With SevenNet-0+D3(BJ) (machine-learned potential), we obtain for LaY5Nb2O14 (C2/m) (remark: doubtful: the cell and its end members may not have kept one structure) an E_mix (ref. La3NbO7 and Y3NbO7, both Cmcm) of -15.08 meV per atom.
Measurements on undoped SbSI (paraelectric, Pnma) find an optical gap of 1.95 eV (300 K, optical absorption edge). With DFT-HSE06, we obtain for a Te-for-I substitution in SbSI (Pnma) (1-in-8 replacement) a computed largest spacing between adjacent energy levels near the Fermi level of 0.964 eV, a computed energy separation between the highest filled and lowest empty states of 0.636 eV, a total spin moment m_s of the cell of 1 μB and a maximum local spin moment of 0.452 μB.
With DFT (LDA), we obtain for a two-dimensional structure of ordered W0.5Mo0.5Te2 (Pmn21) (thickness 1 layer) an average DOS within approximately ±0.2 eV of the Fermi level of 0.199 states/eV per atom.
Calculations on a two-dimensional structure of Hf3S5Se (R3) (layer count 3) with r2SCAN+D3(BJ) yield a cleavage energy E_cl of 0.34 J/m2.
Calculations on a (11-20)-oriented PdBi surface (P63/mmc) (8.5 Å slab) with DFT-PBEsol yield an electron work function of 4.37 eV.
Measurements on AlP (F-43m) find a formation enthalpy of -39.8 kcal/mol (298 K). With DFT-r2SCAN, we obtain for B3 AlP (remark: doubtful: it includes the strain energy of another functional's geometry) an E_f of -0.75 eV/atom.
Experiment gives the (110) surface of Ta (Im-3m) a work function of 4.8 eV (single crystal, (110) face, linear temperature fit extrapolated to 0 K, thermionic emission). Calculations on the (110) surface of Ta (Im-3m) (9.3 Å film) with RPBE yield an electron work function of 4.86 eV.
Calculations on a neutral Ge vacancy defect (site 5 of 7) in ordered Ge0.7Si0.3 (R3m) (supercell size: 30 atoms) with DFT-PBE yield an average displacement of first-nearest-neighbor atoms away from the defect site of -0.366 angstrom and a maximum host-atom displacement Δr_max of 0.438 angstrom.
Calculations on a (110)-oriented PtHfSi surface (Pnma) (6.7 Å slab) with MACE-MPA-0 (machine-learned potential) yield a γ_surf of 1.98 J/m2.
Calculations on a (11-20)-oriented TaLi2SbO6 surface (R-3) (7.8 Å slab) with MACE-MPA-0 (machine-learned potential) yield a γ_surf of 1.17 J/m2.
With PET-OMat-S (machine-learned potential), we obtain for a (010)-oriented NiSi surface (Pmmn) (11.5 Å slab) a γ_surf of 1.65 J/m2.
Calculations on a (11-20)-oriented hexagonal-diamond Ge surface (4.0-Å-thick slab passivated with hydrogen) with PET-OMAD-S (machine-learned potential) yield an E_surf with the bulk solid and H2 molecules as reference states of 0.316 J/m2.
Calculations on a two-dimensional structure of BiSbSeTe2 (R3m) (thickness 1 layer) with HSEsol yield a computed minimum direct band gap of 1.428 eV.
With DFT-PBE, we obtain for V substituting for Ti in a sheet of TiSe2 (1 in 12) a ΔE_sub of 1.46 eV.
Calculations on a sheet of Nb2STeSe2 with optB86b-vdW (remark: doubtful: it includes the strain energy of another functional's geometry) yield a mixing enthalpy ΔH_mix with respect to Nb2SSe3 and Nb2STe3 in the same 2D structure of -3.747 meV per atom.
Measurements on GeSe (Pnma) find a volume of 22.57 Å³/atom (diffraction). Calculations on alpha-GeSe (Pnma) with rev-vdW-DF2 yield a V/N of 23.6 Å3/atom.
With DFT-PBEsol, we obtain for AuPd (R-3m) a V/N of 15.7 Å3/atom.
Measurements on SiO2 (amorphous) find an ionisation energy of 9.4 eV. With DFT-HSE06, we obtain for the (001) face of low cristobalite (SiO2) (8.8 Å slab) an IP of 9.30 eV.
Calculations on ordered Sn0.125Ge0.25Si0.625 (Cm) with GFN1-xTB (tight binding) yield an E_mix (ref. Sn3Si5 and Ge3Si5, both Cm) of -54.98 meV per atom.
Calculations on a (010)-oriented CoTiSi4 surface (Amm2) (3.5 Å slab) with DFT (LDA) (remark: doubtful: it includes the strain energy of another functional's geometry) yield a γ_surf of 1.70 J/m2.
With DFT-PBEsol, we obtain for Al2TaTi (Pmmm) a lattice parameter a of 2.816 angstrom, a lattice parameter b of 4.073 angstrom and a lattice constant c of 5.606 angstrom.
Calculations on a two-dimensional structure of ReMoS4 (Cc) (thickness 1 layer) with DFT (LDA) (remark: doubtful: it includes the strain energy of another functional's geometry) yield an E_f of -0.80 eV/atom.
With DFT-r2SCAN, we obtain for a neutral N vacancy defect (site 2 of 4) in ordered Ge1.5Sn1.5N4 (C2) (supercell size: 28 atoms, reference: pure elements) (remark: doubtful: it includes the strain energy of another functional's geometry) a defect formation enthalpy ΔH_f of 1.47 eV.
With DFT-PBEsol, we obtain for a Sn-for-Al substitution in ordered MgAl0.5In0.5 (P2/m) (1-in-8 replacement) a ΔE_sub of -0.45 eV.
With HSE06@PBE, we obtain for a (110)-oriented Ca3BN3 surface (P4/mmm) (7.6 Å slab) a computed minimum direct band gap of 1.870 eV.
Calculations on an As-for-Ge substitution (next to 1 Ge and 3 Sn) in ordered Sn0.25Ge0.75 (R3m) (1-in-21 replacement) with PET-MAD-S 1.6 (machine-learned potential) yield a ΔE_sub of -0.05 eV.
With DFT-r2SCAN, we obtain for a neutral Sb vacancy defect (next to 3 Al and 1 Ga) in AlGaInSb3 (P3m1) (supercell size: 24 atoms, reference: pure elements) (remark: doubtful: it includes the strain energy of another functional's geometry) a defect formation enthalpy ΔH_f of 3.47 eV.
With HSE06@PBE, we obtain for Zr3Si3N8 (R3) a computed largest spacing between adjacent energy levels near the Fermi level of 3.868 eV and a computed energy separation between the highest filled and lowest empty states of 3.868 eV.
Experimentally, SrTe (Fm-3m) has a smallest direct gap of 3.6 eV (optical spectroscopy). With DFT-PBE, we obtain for rock-salt SrTe (Fm-3m) a computed minimum direct band gap of 2.406 eV.
With DFT-PBEsol, we obtain for a (001)-oriented trirutile-type Ta2MgO6 surface (9.2 Å slab) a γ_surf of 2.13 J/m2.
With DFT-PBE, we obtain for TiRuGe2O8 (Imm2) (remark: doubtful) a maximum local spin moment of 1.370 μB.
With DFT-r2SCAN, we obtain for ordered Mg0.75Cd0.25S (Pm-3m) a computed band gap of 1.03 eV.